crystal; symmetry; functional; volume per atom [A^3/atom]; expt.
TaSn2; I4/mcm; hybrid DFT (HSE06); 22; TaSn2 (Fddd): volume 22.04 Å³/atom (diffraction)
ZrCoCu2; #69; BEEF-vdW; 14; -
Ba2Ti2O5; #123; MACE-MPA-0 (machine-learned potential); 15; -
Hf6CuTe2; #189; MACE-MPA-0 (machine-learned potential); 21; -
Sc4BBrCl4; #12; PET-OMAD-S (machine-learned potential); 21; -
Ag4AlGa; P321; DFT (r2SCAN); 17; -
chalcopyrite AgTlS2; -; DFT (r2SCAN); 26; -
VIr5; Amm2; DFT-PBEsol; 14; -
HfZr2PdNiCuAl3; #6; hybrid DFT (HSE06); 17; -
InGaSSe; #31; DFT-PBEsol; 23; -
MgInVCl6; #149; r2SCAN+rVV10; 24; -
Pd8InAl2; #12; PET-OMat-S (machine-learned potential); 16; -
CdSc2In; #12; r2SCAN+D3(BJ)-ATM; 22; -
V16ON; #65; DFT-PBEsol; 12; -
MgMn4ZnSe6; #38; SevenNet-0 (machine-learned potential); 24; -
HfTaGe; #129; DFT-PBEsol; 18; -